CdCu2GeF8 [Cmmm] by HSE06 hybrid DFT => calculated bandgap 1.02 eV
Ag3TeI [Pc] by r²SCAN+rVV10 => calculated bandgap 1.35 eV
RbOH [Cmc21] by GW (G0W0 from r²SCAN) => calculated bandgap 6.80 eV
Hf2PbRaS6 [R3] by r²SCAN+rVV10 => calculated bandgap 1.53 eV
In2TeSe2 [Cm] by HSE06 hybrid DFT => calculated bandgap 1.09 eV
ordered Ga0.5Al1.5O3 [Pna21], without spin polarization by r2SCAN meta-GGA => calculated bandgap 5.03 eV [lab value: Ga0.5Al1.5O3 (alloy, R-3c): band gap 7.88 eV (film, XPS energy-loss onset)]
NiSnSe [Pca21] by HSE06 hybrid DFT => calculated bandgap 0.00 eV
Sn4Zn2As5 [P-3m1] by r²SCAN+rVV10 => calculated bandgap 0.00 eV